When ordered Sc0.2In0.6Ga0.2N (space group R3m) (-0.75% (0001) biaxial strain) is calculated with DFT (r2SCAN), the volume is 14 Å³ per atom.
We ran DFT (PBEsol) on Ir2CoScB2 (space group Cccm) and found that its lowest optical phonon at the zone centre (negative if imaginary) is -81.37 cm⁻¹.
We ran DFT (r2SCAN) on WV2HfO10 (space group P4) and found that its volume is 13 Å³ per atom.
We ran N12 on Y2ZrP3 (space group I4/mmm) (+0.5% biaxial strain in the (001) plane) and found that its density of states within about 0.2 eV of the Fermi level is 0.251 states/eV per atom, its energy relative to the unstrained cell is 0.801 meV/atom and its mean in-plane stress, positive in tension is 1.479 GPa.
We ran PET-OMat-S (machine-learned potential) on CdHgVO4 (space group Cm) and found that its shear modulus (Hill average) is 30.21 GPa, its Young's modulus (Hill average) is 81.83 GPa, its Poisson's ratio (Hill average) is 0.354, its longitudinal speed of sound in a polycrystal is 4.361 km/s, its transverse speed of sound in a polycrystal is 2.071 km/s and its elastic Debye temperature is 285.0 K.
We ran DFT (PBEsol) on Ga3SrSi (space group I4mm) and found that its lowest optical phonon at the zone centre (negative if imaginary) is 84.76 cm⁻¹, its resistivity from phonons at 300 K (in the basal plane) is 12.61 μΩ cm, its resistivity from phonons at 300 K (along c) is 62.17 μΩ cm, its electron-phonon coupling constant λ is 0.387 and its electrons' mean free path at 300 K is 11.35 nm.
We ran DFT (PBEsol) on ordered Ta0.5Nb0.5Ru3 (space group P4/mmm) and found that its density of states within about 0.2 eV of the Fermi level is 1.135 states/eV per atom, its shear modulus (Hill average) is 142.8 GPa, its Young's modulus (Hill average) is 369.7 GPa, its elastic constant C11 is 425.7 GPa, its elastic constant C12 is 237.3 GPa and its elastic constant C13 is 237.6 GPa.
We ran DFT (PBEsol) on Ag2NaInBr4 (space group P2/m) and found that its mean electron mass is 0.46 electron masses.
We ran rev-vdW-DF2 on h-BN (space group P63/mmc) (-0.5% uniaxial strain along [11-20]) and found that its volume is 9 Å³ per atom. Experiment gives unstrained BN (P63/mmc) a volume of 9.04 Å³/atom (diffraction).
When ScGe2 (space group Cmcm) (+3.6% uniaxial deformation along [001], cell otherwise fixed) is calculated with DFT (PBEsol), the density of states within about 0.2 eV of the Fermi level is 0.387 states/eV per atom, the energy relative to the unstrained cell is 13.02 meV/atom and the uniaxial stress, positive in tension is 6.245 GPa.
When ZnCuYLa (space group F-43m) (fixed LaYAgZn cell) is calculated with PET-OMat-S (machine-learned potential), the lowest optical phonon at the zone centre (negative if imaginary) is 59.35 cm⁻¹.
When HfBi2CaO6 (space group R3) is calculated with MACE-MPA-0 (machine-learned potential), the energy of formation is -2.4 eV per atom.